According to DFT-r2SCAN, ScAlN2 [P-6m2] has a formation energy of -1.6 eV atom⁻¹.

Experiment gives unstrained LaHg (Pm-3m) a volume of 28.25 Å³/atom (diffraction). At the DFT-PBEsol level, CsCl-type LaHg [Pm-3m] ((001) biaxial strain, ε = +1.5%) shows a V/N of 29 Å³/atom.

At the rSCAN level, Mn6Ga2CN [P4/mmm] (uniaxial ε_[001] = -2.25%, ε_⊥ = 0) shows an electronic DOS in a window of about ±0.2 eV centered on the Fermi energy of 0.609 states/eV per atom, a spin polarization near E_F of -29.58 % and a max. atomic spin moment m_s of 2.959 μB.

At the SevenNet-0 (machine-learned potential) level, Sn2GeSi [Pm] (+3.6% shear strain between [010] and [100]) shows an energy relative to the unstrained structure of 1.751 meV atom⁻¹ and a shear stress τ of 0.541 GPa.

At the PBE+rVV10L level, stannite-type CuZn2GaS4 shows an average electron effective mass of 0.16 m₀.

At the MACE-MPA-0 (machine-learned potential) level, Ba2ZrPbO6 [P4/mmm] shows a G_H of 64.82 GPa, an E_VRH of 164.6 GPa, a c11 of 223.3 GPa, a c12 of 66.90 GPa, a c13 of 67.65 GPa and a c33 of 220.8 GPa.

Experimentally, unstrained Zr0.5Ti0.5O2 (zirconium titanate, Zr/Ti disordered, Pbcn) has a highest zone-centre phonon of 790 cm⁻¹ (powder, Raman spectroscopy). At the DFT-PBEsol level, ordered Zr0.5Ti0.5O2 [I-4m2] ((001) biaxial strain, ε = -1%) (remark: without LO-TO splitting) shows a maximum zone-center phonon frequency (no LO-TO splitting) of 677 cm⁻¹.

According to DFT-PBEsol, Co4B3 [C2/c] has a formation energy of -0.4 eV atom⁻¹.

At the optB88-vdW level, In2AlPSb2 [Cm] (-0.8% biaxial strain in the (001) plane) shows an energy relative to the unstrained structure of 0.966 meV atom⁻¹ and a ⟨σ_∥⟩ (tension positive) of -0.631 GPa.

At the DFT-r2SCAN level, RuAu4 [R-3m] shows a total magnetic moment per atom of 0.3 μ_B/atom.

At the PET-OMat-S (machine-learned potential) level, PtPdSi2 [P21/m] shows a formation energy of -0.6 eV atom⁻¹.

At the DFT-PBE level, Ca3SSe2 [P3m1] shows an average electron effective mass of 0.59 m₀.

At the DFT (LDA) level, WMoS3Se [P3m1] (+3% uniaxial strain along [1-100]) shows an average electron effective mass of 0.73 m₀.

At the DFT-PBEsol level, Pr2CuS4 [I4/mmm] shows a V/N of 20 Å³/atom.

According to revPBE+D3(BJ), ordered Ge0.5Sn2.5N4 [Pm] ((001) biaxial strain, ε = +2%) (remark: doubtful: it includes the strain energy of another functional's geometry) has an energy relative to the unstrained structure of 12.80 meV atom⁻¹.

According to PBE+D2, ordered NiAs0.5Sb0.5 [P-6m2] has an electronic DOS in a window of about ±0.2 eV centered on the Fermi energy of 0.515 states/eV per atom and an average band velocity magnitude at E_F of 5.921 10⁵ m/s.

At the DFT-PBE level, InGa3Al3Sb7 [Cm] (remark: doubtful: it includes the strain energy of another functional's geometry) shows a formation energy of -0.2 eV atom⁻¹.

According to revTPSS, Ni2PCl [P3m1] has a calculated VBM–CBM gap of 0.0 eV.

According to SCAN, TiPtNi2Si4 [Pm] has an electronic DOS in a window of about ±0.2 eV centered on the Fermi energy of 0.417 states/eV per atom.

At the DFT-PBE level, Al2MnNi [P4/mmm] ((100) biaxial strain, ε = -3%) shows a V/N of 12 Å³/atom.

According to DFT-PBE, CsCl-type RuAl ((001) biaxial strain, ε = -3%) has a lowest zone-center optical phonon frequency (negative if imaginary) of 323.7 cm⁻¹.

In the lab, MgS (Fm-3m) shows a refractive index of 2.268 (at 589 nm, 298 K). In the lab, MgS (rock salt, Fm-3m) shows an electronic permittivity of 5.1. According to DFT-r2SCAN, MgS [P3m1] has a lowest zone-center optical phonon frequency (negative if imaginary) of 36.91 cm⁻¹, a mean electronic dielectric constant ε_∞ of 3.760, a directionally averaged long-wavelength refractive index of 1.939 and a refractive index difference n_e − n_o of 0.005.

According to HSE06@PBE, Ca2BiTaO6 [Pmm2] has a calculated VBM–CBM gap of 2.6 eV.

Measurements on unstrained ZnS (zinc blende, F-43m) find a band gap of 3.7 eV. According to GW (G₀W₀@PBEsol), zinc-blende ZnS (+1% (001) biaxial strain, out-of-plane dimension fixed) has a calculated E_g (direct) of 3.213 eV.

At the DFT-r2SCAN level, zinc-blende Si0.5Ge0.5 [F-43m] shows a density of 3.926 g/cc, an average nearest-neighbor distance ⟨d_NN⟩ of 2.401 Å, a lattice constant a of 5.544 Å and a ⟨d⟩ from the Si site to its 4 NNs of 2.401 Å.

According to DFT-PBE, HfTiZr2S8 [C222] ((100) biaxial strain, ε = +3%) has a V/N of 24 Å³/atom.

At the MACE-MPA-0 (machine-learned potential) level, HfGe2Si3N8 [Pm] shows a V/N of 12 Å³/atom.

At the HSE06@PBE level, Ba2SrSn3O9 [P4/mmm] ((001) biaxial strain, ε = -3%) shows a calculated VBM–CBM gap of 3.3 eV.

According to DFT-HSE06, Na3PAs2Cl2 [Fmm2] (in the unit cell of Na3PAs2Br2) has a calculated E_g (direct) of 1.465 eV.

At the DFT-PBEsol level, CuFePt2F12 [P-1] (-0.75% axial strain in the [100] direction) shows a max. atomic spin moment m_s of 3.885 μB, an energy relative to the unstrained structure of 0.148 meV atom⁻¹ and a uniaxial tensile stress (negative in compression) of -0.221 GPa.

According to DFT-PBE, ScCu2GaO4 [P-3m1] has a calculated VBM–CBM gap of 0.9 eV.

At the DFT-PBE level, NbSiC2 [P63mc] (-2.4% axial strain in the [11-20] direction) shows a V/N of 12 Å³/atom.